Computed values

compound & symmetry & system & functional & remark & result & experiment \\
\hline
TiMo2 & I4/mmm & on the lattice of WMo2 & PET-MAD-S 1.6 (machine-learned potential) & without LO-TO splitting & highest zone-center phonon 265 cm⁻¹ & - \\
rhombohedral LiAsF$_6$ & R$\bar{3}$ & - & PBEsol & doubtful & lattice constant a 5.021 Å & a = 5.016, c = 13.028 Å (powder XRD) \\
nickeline (NiAs) & P6$_3$/mmc & - & revPBE & doubtful & mean Fermi velocity 5.049 10⁵ m/s & - \\
cubic perovskite RbMgF$_3$ & Pm$\bar{3}$m & - & PBE+D4 & - & volume 14 Å³ per atom & - \\
tetragonal NbAl & I4$_1$/amd & - & PBE & - & density of states within about 0.2 eV of the Fermi level 0.571 states/eV per atom; mean Fermi velocity 4.293 10⁵ m/s & - \\
L12 ScAl$_3$ & - & 2.5 GPa & LDA & without LO-TO splitting & highest zone-center phonon 358 cm⁻¹ & - \\
cubic LuS & Fm$\bar{3}$m & in the unit cell of LaS & r2SCAN & - & elastic Debye temperature 104.3 K & - \\
trigonal NbWCN & P3m1 & - & r2SCAN & - & density of states within about 0.2 eV of the Fermi level 0.106 states/eV per atom & - \\
trigonal IrCuAl$_3$ & P3m1 & - & r2SCAN & - & lowest optical phonon at the zone centre (negative if imaginary) 144.5 cm⁻¹ & - \\
tetragonal YAlN$_2$ & P4/nmm & - & PBEsol & - & formation energy -1.4 eV per atom & - \\
zinc-blende CuCl & - & - & GFN1-xTB (tight binding) & - & electron effective mass 0.41 electron masses & electron mass 0.43 m_e (experimental value from a literature table) \\
rhombohedral ordered ZnSe$_{0.5}$Te$_{0.5}$ & R3m & - & PBE+D3 & - & calculated band gap 0.7 eV & ZnSe0.5Te0.5 (alloy, F-43m): band gap 2.3 eV \\
beta-SiC & - & -1.2% equibiaxial strain in (001) & GFN1-xTB (tight binding) & - & volume 11 Å³ per atom & unstrained SiC (F-43m): volume 10.35 Å³/atom (diffraction) \\
c-BP & - & -1.5% equibiaxial strain in (111) & PBEsol & - & lowest optical phonon at the zone centre (negative if imaginary) 822.5 cm⁻¹; mean lattice thermal conductivity at 300 K 586.9 W/(m K); lattice thermal conductivity across the c axis at 300 K 593.6 W/(m K); lattice thermal conductivity along the c axis at 300 K 573.4 W/(m K); mean lattice thermal conductivity at 300 K with a single isotope of each element 668.0 W/(m K) & unstrained BP (F-43m): thermal conductivity 350 W/(m K) (300 K), thermal conductivity 540 W/(m K) \\
B1 SrS & - & +2.4% equibiaxial strain in (001) & PET-MAD-S 1.6 (machine-learned potential) & - & energy relative to the unstrained cell 12.05 meV/atom; mean in-plane stress, positive in tension 2.739 GPa & - \\
WTiC & I-4m2 & - & PBEsol & - & formation energy -0.4 eV per atom & - \\
rhombohedral ordered Cd$_{0.5}$Zn$_{0.5}$Se & R3m & - & PBEsol & - & density 5.513 g/cm³; mean distance to the nearest neighbour 2.492 Å; lattice constant a 4.137 Å; lattice constant c 20.47 Å; mean distance from the Se site to its 4 nearest neighbours 2.545 Å & - \\
marcasite-type RuAs$_2$ & Pnnm & 2 GPa & PBEsol & - & longest distance from As to its first shell of neighbours 2.487 Å; change in volume -1.144 % & - \\
rhombohedral ordered ZnS$_{0.5}$Te$_{0.5}$ & R3m & - & PBEsol & - & volume 23 Å³ per atom & - \\
cubic Li$_4$H$_3$Cl & Pm$\bar{3}$m & - & PBE & - & formation energy -0.7 eV per atom & - \\
LiCa & P4/mmm & - & PBE & doubtful: the cell and its end members may not have kept one structure & energy of mixing from Ca and Li in the Fm-3m structure 11.61 meV/atom & - \\
HfTi2N3 & P-3m1 & on the lattice of HfZr2N3 & r2SCAN & - & calculated band gap 0.0 eV & - \\
rutile SnO2 & P42/mnm & - & PET-OMAD-S (machine-learned potential) & - & volume 12 Å³ per atom & volume 11.92 Å³/atom (diffraction) \\
beta-Cu$_3$Sb & - & - & PET-OMAD-S (machine-learned potential) & - & volume 14 Å³ per atom & - \\
cubic ordered Al$_{0.75}$In$_{0.25}$P & P$\bar{4}$3m & - & RPBE & doubtful: it includes the strain energy of another functional's geometry & energy of mixing from InP and AlP in the F-43m structure 14.31 meV/atom & - \\
trigonal ordered In$_{0.5}$Al$_{0.5}$P & P3m1 & +0.8% equibiaxial strain in (0001) & GW (G0W0 from PBE) & - & calculated smallest direct gap 2.289 eV & In0.5Al0.5P (zincblende random alloy, F-43m): smallest direct gap 2.6 eV (film, low-temperature optical absorption) \\
L11 PtCu & R-3m & +1% biaxial strain in the (0001) plane & PBE & - & mean Fermi velocity 6.924 10⁵ m/s; energy relative to the unstrained cell 2.433 meV/atom & - \\
rhombohedral NaTaAs$_2$ & R$\bar{3}$m & - & MS2 & doubtful: it includes the strain energy of another functional's geometry & formation energy -0.4 eV per atom & - \\
rhombohedral CaCdC$_2$O$_6$ & R$\bar{3}$ & - & PBEsol & - & density 3.831 g/cm³; mean distance to the nearest neighbour 1.498 Å; lattice constant a 4.977 Å; lattice constant c 16.52 Å; mean distance from the Cd site to its 6 nearest neighbours 2.305 Å & - \\
cubic Na$_2$O & Fm$\bar{3}$m & -3% [001] uniaxial strain & PET-OMAD-S (machine-learned potential) & - & mean lattice thermal conductivity at 300 K 7.802 W/(m K); lattice thermal conductivity across the c axis at 300 K 7.989 W/(m K); lattice thermal conductivity along the c axis at 300 K 7.427 W/(m K); mean lattice thermal conductivity at 300 K with a single isotope of each element 7.803 W/(m K) & - \\
hexagonal close-packed Ru & - & - & PBE & - & density of states within about 0.2 eV of the Fermi level 0.820 states/eV per atom; mean Fermi velocity 6.752 10⁵ m/s & - \\
trigonal ordered Cd$_{0.5}$Zn$_{0.5}$S$_{0.5}$Se$_{0.5}$ & P3m1 & - & PBEsol & - & electron effective mass 0.10 electron masses & - \\